LiMn₂GaO₄ [No. 121] | BLYP (remark: not the ground state) | atomic volume: 13.1 Å³ per atom
AlBN₂ [No. 115], (001) plane strained biaxially by +1% | PET-OMAD-S (machine-learned potential) | atomic volume: 8.1 Å³ per atom
Cs2BrClF4 [P2/m] | PET-MAD-S 1.6 (machine-learned potential) | atomic volume: 27.2 Å³ per atom
Ba₂CoSn [No. 160] | r2SCAN+rVV10 | atomic volume: 40.9 Å³ per atom
Ge₄C [No. 160] | DFT (PBEsol) | atomic volume: 18.3 Å³ per atom
Sn₅SiAs₆ [No. 8] | PET-MAD-S 1.6+D3(BJ) (machine-learned potential) | atomic volume: 27.2 Å³ per atom
Hf₂Zr₂S₃Se₅ [No. 156], (0001) plane strained biaxially by +1.5% | rVV10 | atomic volume: 25.3 Å³ per atom
MgZn₃Zr₄Rh₄ [No. 107] | DFT (PBEsol) | atomic volume: 16.3 Å³ per atom
FeCu₂Pt [No. 123] | DFT (r2SCAN) | atomic volume: 12.8 Å³ per atom
Zr3TiO8 [P-43m], -0.8% biaxial strain in the (001) plane | DFT (r2SCAN) | atomic volume: 10.8 Å³ per atom
Ba₂CaSiO [No. 12] | DFT (PBEsol) | atomic volume: 26.6 Å³ per atom
c-boron nitride | PET-OMAD-S (machine-learned potential) | atomic volume: 5.9 Å³ per atom; vs experimental value: volume = 5.91 Å³/atom (diffraction)